SnIn₄O₈ (#12)
functional: r2SCAN0
computed bandgap: 3.81 eV

Al4SiC4 (P63mc)
functional: HSE06
computed bandgap: 1.97 eV
measured: band gap 2.5 eV (hexagonal wurtzite-type Al4SiC4, phase modulated spectroscopic ellipsometry)